Calculated properties

Crystal, Symmetry, Case, Theory, Remark, Result, measured
trigonal Si5C, P3m1, -, MS-PBEl, -, average volume per atom 16.9 Å^3/atom, -
monoclinic SrAl4S7, C2/c, uniaxially strained by -2% along [010], DFT (PBEsol), -, strain energy 1.599 meV/atom; uniaxial stress (tension positive) -1.088 GPa, -
tetragonal LaHf2NbO8, I-4, -, HSE06+BSE, doubtful, binding energy Eb of the lowest-energy direct exciton 0.671 eV; photon energy of the first optically allowed exciton resonance 4.483 eV; refractive index at λ = 589 nm from the Bethe–Salpeter equation 2.250, -
trigonal CoAuCu, P3m1, biaxially strained by +3% in the (11-20) plane, DFT-LDA, -, N(E) within ~0.2 eV of EF 1.075 states/eV per atom; mean carrier speed at the Fermi energy 3.073 10⁵ m/s; spin polarization around the Fermi energy -70.15 %; max. atomic spin moment ms 1.676 Bohr magnetons, -
rhombohedral cesium hexafluoroaurate, R-3m, biaxially strained by -1% in the (0001) plane, PBE0-1/3+SOC, -, calculated energy band gap 6.44 eV, -
Ag3CoAl4, P4/mmm, -, r2SCAN+rVV10, -, average volume per atom 14.9 Å^3/atom, -
tetragonal ZrTiPdIn, P4mm, -, MACE-MPA-0 (machine-learned potential), -, "second-order elastic constant C44 55.33 GPa; Poisson's ratio (Voigt–Reuss–Hill average) 0.358; longitudinal wave velocity of the polycrystalline aggregate 4.359 km/s; speed of sound (shear waves, polycrystal) 2.048 km/s; Debye temperature (elastic) 257.6 K", -
Si, Ia-3, -, vdW-DF3-opt1, -, average volume per atom 18.3 Å^3/atom, volume = 18.26 Å³/atom (diffraction)
Ca2SeF2, P-3m1, -, DFT (PBEsol), -, static dielectric constant 9.9, -
orthorhombic Ti2Ga, Cmcm, -, PET-MAD-S 1.6 (machine-learned potential), -, ΔHf -0.39 eV/atom, "Ti2Ga (P63/mmc): formation enthalpy = -117 kJ/mol, or -0.404 eV per atom (give or take 0.015, by high-temperature direct synthesis calorimetry)"
orthorhombic AgAlTeSe, I212121, -, PET-MAD-S 1.6+D3(BJ) (machine-learned potential), -, bulk modulus B0 51 GPa, -
cubic LiTiPdIn, F-43m, -, DFT (PBEsol), -, ΔHf -0.50 eV/atom, -
CaNiO2, Cmcm, -, DFT-LDA, -, net magnetization 0.10 μB per atom, -
monoclinic VPtSSe3, Pm, -, rVV10, -, average volume per atom 21.0 Å^3/atom, -
tetragonal YCuGa5, P4/mmm, -, HSEsol, without LO-TO splitting, highest Γ-point phonon frequency 232 cm^-1, -
Pt3Au6ZnHg2, Cmm2, -, PET-OMat-S (machine-learned potential), -, "speed of sound (shear waves, polycrystal) 1.014 km/s; Debye temperature (elastic) 131.7 K", -